Computed values

Si₄CGe₃ (Amm2, #38), neutral v_C defect, 32-atom supercell, referenced to the pure elements by MACE-MPA-0 (machine-learned potential) => ΔEf 0.79 eV
ordered In₀.₂Ga₀.₆Al₀.₂Sb (Cm, #8), neutral v_Sb defect (next to 4 Ga), 30-atom supercell, referenced to the pure elements by PBE (remark: doubtful) => ΔEf 2.48 eV
CuPt-ordered In₀.₅Al₀.₅P (R3m, #160) by PBEsol (remark: doubtful: it includes the strain energy of another functional's geometry) => E_form -0.36 eV/atom
As2Si3O9 (P63/m), sheet, 2 layers by HSE06 => electron affinity 1.04 eV
ferroelectric LiNbO₃ (R3c, #161), Hg_Li defect, 1 of 8 replaced by PBE (remark: doubtful: it includes the strain energy of another functional's geometry) => substitution energy E_sub 5.71 eV
B2 MnPd (Pm3̄m, #221), neutral v_Pd defect, in the manganese-rich limit, using a cell of 32 atoms by r2SCAN => ΔEf 0.68 eV
ordered Ge₀.₅Si₀.₅CrSe₃ (R3, #146), two-dimensional crystal, 1-layer by r2SCAN => ionization potential (IP) 5.98 eV
Ga₃P₂As (Cmc2₁, #36) by PET-MAD-S 1.6 (machine-learned potential) => E_form -0.48 eV/atom
CuPt-ordered GaP₀.₅As₀.₅(112̄0) slab, 7.8 Å slab by PBEsol => theoretical direct gap Eg,dir 1.570 eV [experimental value: GaP0.5As0.5 (alloy, F-43m): smallest direct gap 2.04 eV (polycrystal, 1e+17 carriers per cm³, 300 K, electroreflectance)]
WMoSeTe3 (P3m1), neutral Mo vacancy, 24-atom cell, from the pure elements by PBE (remark: doubtful: it includes the strain energy of another functional's geometry) => ΔEf 3.50 eV
YTiGe(100) slab (P4/nmm, #129), 10.0 Å slab by PBEsol => electron work function 3.64 eV
TiSe (Pnma, #62) by PET-OMAD-S (machine-learned potential) => volume 16.8 Å3/atom [experimental value: volume 17.56 Å³/atom (diffraction)]
Pt2GeSi (P4mm) by PBEsol => density of states within about 0.4 eV of the Fermi energy 0.186 states/eV per atom
SnSSe, neutral v_Sn defect (next to 4 S and 2 Se) in a sheet, 27-atom host supercell by RPBE (remark: doubtful) => ionization potential (IP) 6.12 eV
WGeSi(100) slab (I4mm, #107), 8.2 Å slab by PBE => density of states within about 0.2 eV of the Fermi energy 0.556 states/eV per atom
L12 Fe₃Pt(111) slab (Pm3̄m, #221), 4.3 Å slab by PBE => average nearest-neighbor distance ⟨dNN⟩ 2.605 Å, film thickness t from the outermost nuclear positions 2.174 Å, smallest interatomic separation 2.592 Å
Ga₂AlAsSb₂ (P3m1, #156) by PBE (remark: doubtful) => VRH shear modulus G 24.84 GPa, VRH Young's modulus 64.09 GPa, c11 82.76 GPa, c12 43.62 GPa, c13 24.97 GPa, c33 104.8 GPa
ordered Mg₀.₅Cd₀.₅SnO₃ (R3, #146), In_Cd defect, 1 of 4 replaced by PBEsol => unit cell dimension a 5.413 Å, lattice parameter c 14.42 Å, average distance from the dopant site to its 6 nearest neighbors 2.237 Å, relative change in mean atomic volume 0.555 %
NaZnAs (P4/nmm, #129), neutral As_Na defect, 24-atom host supercell by r2SCAN => mean radial displacement of the defect's first coordination shell (positive outward) -0.005 Å, largest displacement magnitude among host-lattice atoms 0.075 Å
chalcopyrite AgGaSe₂ (I4̄2d, #122), Sb_Se defect, 1 of 20 replaced by r2SCAN => unit cell dimension a 6.029 Å, lattice parameter c 11.05 Å, average distance from the dopant site to its 4 nearest neighbors 2.642 Å, relative change in mean atomic volume 0.939 %
4H-ZnS(101̄0) slab, 13.3 Å slab by HSEsol => theoretical direct gap Eg,dir 2.872 eV [experimental value: bulk ZnS (4H, P63mc): band gap 3.85 eV]
FeCo₂ (P6̄m2, #187) by EAM (force field) => volume 11.2 Å3/atom
TaNb2VO8 (C222) by SevenNet-0 (machine-learned potential) (remark: doubtful: it relaxed to a cell whose proportions differ from the given one's by over 8%) => volume 13.4 Å3/atom
ordered Sn₀.₂₅Ge₀.₅Si₀.₂₅O₂ (P2, #3) by LAK => conduction-band effective mass 0.27 m_0